Simulation summary

DFT-HSE06 predicts that WO3 (Pbcm) (-0.75% uniaxial strain along [100]) has a unit-cell parameter a of 3.872 angstrom, a unit-cell parameter b of 7.696 angstrom, a lattice parameter c of 7.428 angstrom, a ρ of 6.958 g/cm3, a mean distance to the closest neighbouring atom of 1.788 angstrom and a minimum distance from O to its nearest neighbors of 1.752 angstrom. In the lab, unstrained WO3 (P21/c) shows a density of 7.16 g/cm³ (specific gravity).

DFT-r2SCAN predicts that wolframite-type gallium tantalate (uniaxial [100] strain of +0.5%) has a unit-cell parameter a of 4.617 angstrom, a unit-cell parameter b of 5.564 angstrom, a lattice parameter c of 4.958 angstrom, a ρ of 8.205 g/cm3, a mean distance to the closest neighbouring atom of 1.927 angstrom and a minimum distance from Ga to its nearest neighbors of 1.953 angstrom. Experiment gives GaTaO4 (P2/c) a = 4.593, b = 5.569, c = 4.965 Å (298 K, synchrotron powder XRD, on the paper's own axes).